Simulation summary

Calculations on tetragonal SrCu2SiS4 in I-42m with GGA-PBEsol yield a volume of 19.2 Å³/atom.
With MACE-MPA-0 (machine-learned potential), we obtain for AgGa2AsS2 in I-4m2 (at 1 GPa) a volume of 22.6 Å³/atom.
With r2SCAN+rVV10, we obtain for Co7Cu in Fm-3m a volume of 10.8 Å³/atom.
Calculations on cubic Ca4O3 in P-43m with r²SCAN yield a volume of 21.5 Å³/atom.
Calculations on orthorhombic ordered In0.4Ga0.6P0.4As0.6 in Imm2 (-2% (001) biaxial strain) with PET-MAD-S 1.6 (machine-learned potential) yield a volume of 23.4 Å³/atom.
With GGA-PBEsol, we obtain for GeZr3C3Sn in Amm2 a volume of 18.5 Å³/atom.
With GGA-PBEsol, we obtain for cubic TaNbMoAu in F-43m a volume of 16.9 Å³/atom.
Calculations on monoclinic K2GaScO4 in P2/m with GGA-PBEsol yield a volume of 12.8 Å³/atom.
With PET-OMat-S (machine-learned potential), we obtain for monoclinic ordered NbAs0.25P0.75 in Cm a volume of 16.6 Å³/atom.
Calculations on Cd2Zn3S2Se3 in Imm2 (-2.25% uniaxial strain along [010]) with DFT-LDA yield a volume of 22.4 Å³/atom.
With PET-OMat-S+D3(BJ) (machine-learned potential), we obtain for rhombohedral ordered In0.75Ga0.25Se0.75S0.25 in R3m (P = 2 GPa) a volume of 25.8 Å³/atom.
Calculations on trigonal LaTaNi2Ge2 in P-3m1 with HSE yield a volume of 17.6 Å³/atom.
Calculations on hexagonal KInO2 in P6_3/mmc (-1% (11-20) biaxial strain) with r²SCAN yield a volume of 14.3 Å³/atom.
With r2SCAN+rVV10, we obtain for orthorhombic PdSe2F in C222_1 a volume of 18.7 Å³/atom.
With SevenNet-0 (machine-learned potential), we obtain for trigonal Cd2ZnTe3 in P3m1 a volume of 34.1 Å³/atom.
With SG4, we obtain for orthorhombic Ti2V2CN in Imm2 a volume of 11.8 Å³/atom.
Calculations on SnPb2SSeTe in Amm2 with r2SCAN+SOC yield a volume of 30.0 Å³/atom.
With r²SCAN, we obtain for rhombohedral ordered Mg0.25Hg0.5Zn0.25Te in R3m a volume of 33.3 Å³/atom.
With r2SCAN+SOC, we obtain for orthorhombic Na2Al2Po3Te in Fmm2 a volume of 31.5 Å³/atom.
With HISS+SOC, we obtain for trigonal ordered Si0.4375Ge0.5625 in P3m1 a volume of 21.2 Å³/atom.
Calculations on wurtzite MgSe in P63mc (+0.75% uniaxial strain along [1-100]) with GGA-PBEsol yield a volume of 26.2 Å³/atom.
With MACE-MPA-0 (machine-learned potential), we obtain for antiperovskite Ca3SnO in Pm-3m a volume of 23.1 Å³/atom. Experimentally, it has a volume of 22.59 Å³/atom (diffraction).
With GGA-PBEsol, we obtain for rhombohedral Zn5CdO6 in R32 a volume of 11.9 Å³/atom.
Calculations on monoclinic ordered Cs1.5K0.5LiP in Pm with AM05 yield a volume of 33.5 Å³/atom.